Relaxed structures from a DFT study of interstitial P in Nb2O5 (C2/c)

They can include metastable forms and reference structures, such as a clean host or a free molecule. Learned potentials proposed many of the starting structures, and made any amorphous part.

A periodic cell (Nb20O50P, charge +1), relaxed in HSE06 with forces of up to 0.12 eV/Å left:
71
Lattice="6.3972 -7.3394 0.0298 -7.8231 -2.4465 5.3619 -4.9713 -7.3394 -5.4214" pbc="T T T"
P -4.839 -8.515 -4.562
Nb -0.819 -13.454 -4.056
O -5.368 -7.079 -4.066
Nb -3.52 -11.164 -3.997
Nb -3.446 -5.993 -3.992
O -1.743 -15.002 -3.397
O -1.801 -10.12 -3.34
O -4.41 -9.269 -3.247
O 2.103 -11.954 -2.777
O -0.764 -12.493 -2.584
O -7.11 -10.031 -2.615
O -0.716 -7.597 -2.511
O -3.282 -11.849 -2.026
O 3.131 -9.442 -2.023
O -3.247 -6.971 -2.015
O -6.044 -12.799 -1.351
Nb -1.467 -10.897 -1.358
O 0.321 -10.301 -1.351
Nb -7.935 -8.608 -1.36
O -6.044 -7.863 -1.407
Nb 2.188 -6.125 -1.383
Nb -1.395 -6.013 -1.378
Nb -4.26 -13.436 -1.343
Nb 2.121 -10.975 -1.287
O 0.378 -5.442 -1.316
Nb -4.302 -8.305 -1.103
O -2.447 -14.327 -0.66
O -2.472 -9.403 -0.717
O 3.901 -6.997 -0.725
O -2.381 -4.472 -0.685
O -8.81 -11.934 -0.645
O -4.961 -10.075 -0.272
O -4.944 -14.958 -0.191
O 1.448 -7.617 -0.113
O -4.897 -5.038 -0.067
O 1.521 -2.87 -0.112
O -7.805 -14.495 0.114
O -1.48 -11.928 0.117
O -7.748 -9.516 0.135
O -1.472 -7.007 0.141
O -1.143 -1.894 0.246
O -4.005 -7.636 0.604
O -3.977 -12.556 0.655
O -10.128 -10.057 0.697
O 2.452 -5.322 0.713
O -3.825 -2.705 0.668
Nb -5.028 -11.052 1.228
Nb -8.523 -6.122 1.248
O -6.763 -11.728 1.291
O -0.342 -9.204 1.332
Nb -2.077 -8.487 1.278
O -6.761 -6.773 1.339
Nb -8.567 -11.039 1.365
Nb 1.472 -8.57 1.385
O -0.359 -4.33 1.351
Nb -2.192 -3.726 1.36
Nb -5.102 -5.859 1.566
O -3.219 -10.075 1.918
O -9.505 -7.631 2.018
O -3.126 -5.191 2.08
O -5.678 -9.524 2.483
O 0.758 -7.048 2.569
O -5.709 -4.527 2.598
O -2.185 -7.572 2.781
O -8.586 -5.157 2.776
O -4.669 -6.989 3.369
O -4.645 -2.081 3.448
Nb -2.957 -10.868 3.679
O -1.236 -10.234 3.814
Nb -2.882 -6.06 4.1
Nb -5.866 -3.542 4.373

A periodic cell (Nb20O50P, charge +1), relaxed in DD-RSH-CAM with forces of up to 0.18 eV/Å left:
71
Lattice="6.3972 -7.3394 0.0298 -7.8231 -2.4465 5.3619 -4.9713 -7.3394 -5.4214" pbc="T T T"
P -4.851 -8.499 -4.558
Nb -0.829 -13.45 -4.066
O -5.371 -7.073 -4.069
Nb -3.521 -11.152 -3.999
Nb -3.435 -5.989 -3.977
O -1.744 -14.99 -3.396
O -1.809 -10.111 -3.334
O -4.416 -9.256 -3.262
O 2.119 -11.961 -2.745
O -0.775 -12.487 -2.61
O -7.121 -10.023 -2.63
O -0.732 -7.59 -2.53
O -3.288 -11.856 -2.037
O 3.136 -9.451 -2.017
O -3.245 -6.98 -2.016
Nb -1.471 -10.906 -1.371
Nb -7.935 -8.613 -1.363
O -6.037 -7.895 -1.402
Nb 2.191 -6.129 -1.379
Nb -1.396 -6.021 -1.379
Nb -4.257 -13.444 -1.336
O -6.044 -12.839 -1.349
Nb 2.125 -10.978 -1.274
O 0.319 -10.339 -1.347
O 0.377 -5.477 -1.314
Nb -4.299 -8.312 -1.102
O -2.449 -14.337 -0.653
O -2.469 -9.417 -0.713
O 3.894 -7.001 -0.729
O -2.377 -4.481 -0.674
O -8.792 -11.958 -0.632
O -4.925 -14.948 -0.164
O -4.949 -10.067 -0.245
O 1.465 -7.609 -0.093
O 1.526 -2.862 -0.098
O -4.877 -5.028 -0.044
O -7.814 -14.516 0.092
O -1.501 -11.939 0.089
O -7.759 -9.522 0.119
O -1.484 -7.02 0.123
O -1.139 -1.871 0.243
O -3.982 -12.546 0.649
O -4.001 -7.638 0.585
O -10.126 -10.062 0.688
O 2.452 -5.307 0.708
O -3.818 -2.697 0.668
Nb -5.027 -11.047 1.239
Nb -8.536 -6.115 1.24
O -6.763 -11.69 1.296
O -0.335 -9.17 1.336
Nb -2.074 -8.49 1.269
O -6.771 -6.732 1.337
Nb -8.575 -11.031 1.356
Nb 1.483 -8.56 1.393
O -0.361 -4.295 1.35
Nb -2.198 -3.726 1.364
Nb -5.104 -5.854 1.572
O -3.22 -10.069 1.933
O -9.497 -7.622 2.031
O -3.124 -5.18 2.092
O -5.668 -9.53 2.503
O 0.773 -7.057 2.591
O -5.696 -4.532 2.596
O -8.608 -5.143 2.75
O -2.201 -7.569 2.754
O -4.674 -6.994 3.358
O -4.631 -2.082 3.441
Nb -2.958 -10.87 3.681
O -1.244 -10.265 3.808
Nb -2.881 -6.074 4.095
Nb -5.866 -3.548 4.372
